Formula & Space group & System & Method & Result & experiment \\
\hline
PbZrMoO6 & R3m & - & r2SCAN & D_calc 6.23 g/cc; signed distance to the hull of all other phases (positive above) 164 meV atom⁻¹; E_coh 5.86 eV per atom & - \\
cubic Nb-Ru-Sn compound NbRuSn & No. 216 & - & r2SCAN & magnetic moment per atom 0.00 Bohr magnetons per atom & - \\
monoclinic calcium oxide CaO₂ & No. 15 & - & r2SCAN & D_calc 3.24 g/cc; signed distance to the hull of all other phases (positive above) -5 meV atom⁻¹; E_coh 4.75 eV per atom & CaO2 (I4/mmm): density = 3.23 g/cm³ \\
trigonal magnesium platinum antimonide Mg₅Pt₅Sb & No. 156 & - & r2SCAN+rVV10 & volume per atom 16.8 Å³ per atom & - \\
orthorhombic LaScO3 & Pnma & - & HSE06 & volume per atom 13.2 Å³ per atom & volume = 13.31 Å³/atom (diffraction) \\
monoclinic silver mercury aluminum telluride AgHg₂AlTe₄ & No. 7 & temperature: 300, bands: hse06, carriers: electrons, doping: 19 & strained cells' stresses (r2SCAN+rVV10) & longitudinal elastic modulus (AMSET input) 65 GPa & - \\
tetragonal SnP & - & - & r2SCAN & Fermi velocity (RMS average) 13.88 10⁵ m/s; ωp,a 8.84 eV; ħω_p,b 8.84 eV; plasma frequency ωp along c 2.86 eV & - \\
1T-TiTe₂ & - & (0001)-oriented surface & r2SCAN+rVV10 & vacuum work function 5.03 eV & TiTe2 (1T-CdI2 type, P-3m1): work function = 5.5 eV ((001) face, very-low-energy electron diffraction) \\